Simulation summary

Formula  Symmetry  Method  Result  measured
IrZrP  F-43m, No. 216  r2SCAN  magnetic moment per atom 0.00 Bohr magnetons per atom  -
Mg3K2SiP4  C222, No. 21  r2SCAN  mean atomic volume 24.3 Å³ per atom  -
CaBiO2Cl  P21/m  r2SCAN+U  formation enthalpy -2.27 eV/atom  -
AlZnNaAs2  P3m1, No. 156  r2SCAN  mean atomic volume 21.3 Å³ per atom  -
PbPt5Os4  Cmmm, No. 65  PBE  mean atomic volume 15.9 Å³ per atom  -
In2YN3  Cmc21, No. 36  HSE06  calculated smallest direct band-gap energy Eg,dir 2.27 eV  -
VN2  I4/mcm, No. 140  r2SCAN  largest atomic magnetic moment 0.52 μ_B; μ0M 0.00 T; magnitude of the spin polarization at the Fermi level 0.0 %; E(lowest non-FM order) − E(FM) -29 meV per magnetic atom  -
Pt3Ni3Mn2  R-3m, No. 166  PBE  D_calc 13.42 g/cm³; signed distance to the hull of all other phases (positive above) 38 meV/atom; crystal binding energy relative to isolated atoms 5.07 eV/atom; density of states at the Fermi energy 0.66 per eV per atom  -
NbBaLiS4  I-4, No. 82  PBE  D_calc 3.15 g/cm³; crystal binding energy relative to isolated atoms 4.64 eV/atom  -
TaHfLaO6  Cm, No. 8  HSE06  mean atomic volume 12.8 Å³ per atom  -
RbMnF4  P4/mmm  PBE  formation enthalpy -2.62 eV/atom  -
cubic perovskite HgCsF3  -  HSE06  calculated Eg 2.43 eV  -
InCu2La  Fm-3m, No. 225  PBE  magnetic moment per atom 0.00 Bohr magnetons per atom  -
Na2MnOF4  P4/m  r2SCAN+U  largest atomic magnetic moment 2.35 μ_B; μ0M 0.00 T; E(lowest non-FM order) − E(FM) -121 meV per magnetic atom  -
In2Pt4K3  C2/c, No. 15  r2SCAN  calculated Eg 0.00 eV  -
KNaMg2H6  P-31m  HSE06  calculated smallest direct band-gap energy Eg,dir 4.58 eV; D_calc 1.25 g/cm³; signed distance to the hull of all other phases (positive above) 54 meV/atom  -
RbSb2O3Br  Fmm2  r2SCAN  magnetic moment per atom 0.00 Bohr magnetons per atom  -
TaNi2  Fd-3m  r2SCAN  formation enthalpy -0.24 eV/atom  -
Cs2RbSrBr5  P21/m  r2SCAN  formation enthalpy -2.12 eV/atom  -
Fe2O2(OH)Cl·H2O  P21  PBE  formation enthalpy -1.07 eV/atom  -
PdBF5  Imm2, No. 44  r2SCAN  formation enthalpy -2.24 eV/atom  -
KSe  P-62m  r2SCAN+rVV10  formation enthalpy -1.11 eV/atom  -
PtHgS2  C2/m, No. 12  r2SCAN+rVV10  calculated smallest direct band-gap energy Eg,dir 1.13 eV  -
Zn2SrSb2  P-3m1, No. 164  r2SCAN  mean atomic volume 27.2 Å³ per atom  volume 27.06 Å³/atom (diffraction)
HfCaRbF7  Cmcm, No. 63  HSE06  calculated Eg 8.69 eV  -
Co2Fe4Mn3Si3  Imm2, No. 44  PBE  magnetic moment per atom 0.92 Bohr magnetons per atom  -
SrP  P-62m, No. 189  r2SCAN  D_calc 3.46 g/cm³; signed distance to the hull of all other phases (positive above) -26 meV/atom; crystal binding energy relative to isolated atoms 3.84 eV/atom  -
beta-Cu2P2O7  C2/m  r2SCAN  ΔE for O2 release 4.27 eV per molecule; mass loss as O2 in the first decomposition step 5.3 %  -
antifluorite lithium selenide  -  r2SCAN  D_calc 2.88 g/cm³; signed distance to the hull of all other phases (positive above) -334 meV/atom; crystal binding energy relative to isolated atoms 3.33 eV/atom  density 2.91 g/cm³, cohesive energy 3.34 eV per atom (heats of formation)
MnHfP  Pnma, No. 62  PBE with spin-orbit coupling, self-consistent  anisotropy constant K from self-consistent PBE calculations 0.14 MJ/m³; self-consistent PBE magnetocrystalline anisotropy energy per magnetic atom 0.037 meV  -
HgMg2Li3  P3m1, No. 156  r2SCAN  D_calc 3.98 g/cm³; signed distance to the hull of all other phases (positive above) 11 meV/atom; crystal binding energy relative to isolated atoms 1.64 eV/atom; density of states at the Fermi energy 0.34 per eV per atom  -
Mn2Li5N4  P-42m, No. 111  r2SCAN  largest atomic magnetic moment 3.86 μ_B; μ0M 0.00 T  -